Calculated properties

Within r²SCAN, K$_3$Ag$_2$AuCl$_6$ (C2/m, monoclinic) is found to have a formation energy from the elements of -1.32 eV atom⁻¹.
Within r²SCAN, CuBSe$_2$ (C2/m, monoclinic) is found to have a formation energy from the elements of -0.13 eV atom⁻¹.
Measurements on YTaO4 (M' monoclinic, P2/c) find a formation enthalpy of -2067 kJ/mol, or -3.571 eV/atom (powder, 298 K, oxide melt solution calorimetry with literature oxide enthalpies). Within SOGGA, yttrium orthotantalate (Cmc2$_1$, orthorhombic) (remark: doubtful: it includes the strain energy of another functional's geometry) is found to have a formation energy from the elements of -3.21 eV atom⁻¹.
ordered Hg$_{0.75}$Cd$_{0.25}$Se (R3m, rhombohedral) was studied in r²SCAN, where its formation energy from the elements equals -0.38 eV atom⁻¹.
MnSeF (P3m1, trigonal) was studied in LDA (remark: doubtful: it includes the strain energy of another functional's geometry), where its formation energy from the elements equals -1.05 eV atom⁻¹.
NbZrC (P3m1, trigonal) was studied in LDA, where its formation energy from the elements equals -0.55 eV atom⁻¹.
Ta2CN (Cmc21) was studied in GGA-PBEsol, where its formation energy from the elements equals -0.83 eV atom⁻¹.
Cs$_2$InScS$_4$ (P$\bar{3}$m1, trigonal) was studied in LAK, where its formation energy from the elements equals -1.58 eV atom⁻¹.